Simulation summary

## L12 TiPd3
DFT (PBEsol) results
energy of formation: -0.7 eV per atom
experimental value: TiPd3 (P63/mmc): formation enthalpy -260 kJ/mol, or -0.674 eV per atom

## Li3Hg [No. 221], on the lattice of Ag3Hg
vdW-DF-cx results
density of states within about 0.2 eV of the Fermi level: 0.371 states/eV per atom
mean Fermi velocity: 8.205 10⁵ m/s

## Cs2LiBiBr6 [No. 225], +1% uniaxial strain along [111], other dimensions held
DFT (PBEsol) results
static permittivity: 18

## rock-salt TiN [No. 225]
revPBE results
remark: without LO-TO splitting
top optical phonon: 494 cm⁻¹

## RuTiCN [No. 186]
r2SCAN meta-GGA results
lattice constant a: 2.972 Å
lattice constant c: 11.15 Å
density: 6.812 g/cm³
mean distance to the nearest neighbour: 1.989 Å
shortest distance from C to its first shell of neighbours: 2.022 Å
longest distance from C to its first shell of neighbours: 2.339 Å

## GaInNAs [No. 160], at 2 GPa
rVV10 results
volume: 19 Å³ per atom

## SrRuO3 [I4/mcm], -3% biaxial strain in the (001) plane
LAK results
density of states within about 0.2 eV of the Fermi level: 0.257 states/eV per atom
spin polarisation near the Fermi level: -82.47 %
largest spin moment on one atom: 1.465 μB
experimental value: unstrained SrRuO3 (perovskite, Pnma): ordered moment 1.4 μB (for Ru, neutron diffraction)

## RbBi2 [Fd-3m]
r²SCAN+rVV10 results
remark: doubtful: the k-mesh, or the interpolation on it, may be too coarse
density of states within about 0.2 eV of the Fermi level: 0.667 states/eV per atom

## ordered Mg0.5Zn0.5O [No. 115], +2.4% biaxial strain in the (100) plane
rigid-ion Morse (force field) results
lowest optical phonon at the zone centre (negative if imaginary): 186.7 cm⁻¹

## Al2PAs [R3m], +3% biaxial strain in the (0001) plane
GFN1-xTB (tight binding) results
energy relative to the unstrained cell: 16.27 meV/atom
mean in-plane stress, positive in tension: 3.844 GPa

## Li2TaAsO6 [No. 148]
DFT (PBEsol) results
calculated smallest direct gap: 3.239 eV

## VSe2, two-dimensional crystal, +1% biaxial strain in its plane
DFT (PBE) results
net moment: 0.3 μB per atom